Crystal & Space group & Case & Theory & Remark & Calculated band gap [eV] & observed \\
\hline
YRhGa & Pnma & - & r²SCAN+SOC & - & 0.0 & - \\
rhombohedral NiF3 (11-20) surface & R-3, rhombohedral & d_slab = 7.2 Å & HSE06 hybrid DFT & doubtful: the result may owe much to the strain of another method's geometry & 1.9 & - \\
rhombohedral MgZn3Se3Te (11-20) surface & R3m, rhombohedral & d_slab = 6.2 Å & HISS+SOC & - & 3.1 & - \\
tetragonal In2TeS4 (100) surface & I4/m, tetragonal & d_slab = 3.6 Å & HSE06 hybrid DFT & doubtful: the run may have ended in a false, metastable or unconverged electronic or spin state & 0.0 & - \\
cubic Co8Fe4SiGe3 & Pm-3m, cubic & - & DFT (PBEsol) & - & 0.0 & - \\
tetragonal Ti2RhPtCu2Al2 & P-4m2, tetragonal & - & HSE06 hybrid DFT & - & 0.0 & - \\
tetragonal Zr2SiGeO8 & I-4m2, tetragonal & - & DD-RSH-CAM & - & 8.0 & - \\
ZrTi2TaGe2 & P4mm & - & DFT (PBEsol) & - & 0.0 & - \\
NaLi2LaP2 & P-3m1 & (11-20) surface, 6.4 Å film & HSE12 & - & 1.6 & - \\
hexagonal Ca3Mg4 (0001) surface & P6_3/m, hexagonal & d_slab = 8.2 Å & TM & - & 0.0 & - \\
orthorhombic MnAlGe (100) surface & Pnma, orthorhombic & d_slab = 12.4 Å & DFT (PBEsol) & - & 0.0 & bulk MnAlGe (P4/nmm): band gap = 0 eV (metallic, no gap) \\
hexagonal Ta2Co3Si (10-10) surface & P6_3/mmc, hexagonal & d_slab = 8.3 Å & HISS & - & 0.0 & - \\
tetragonal Ti3Sb (101) surface & I4/mcm, tetragonal & d_slab = 4.6 Å & r²SCAN+SOC & - & 0.0 & bulk Ti3Sb (phase not stated): band gap = 0 eV (a metal, no gap) \\
In3GaAl2AsP5 & Cm & - & HSE12s & - & 2.1 & - \\
hexagonal K2AgAuTe2 (11-20) surface & P-6m2, hexagonal & d_slab = 7.0 Å & r2SCAN meta-GGA & - & 1.8 & - \\
RbK2NbO4 & I-42m & (100) surface, 11.8 Å film & HSE06 hybrid DFT & - & 4.4 & - \\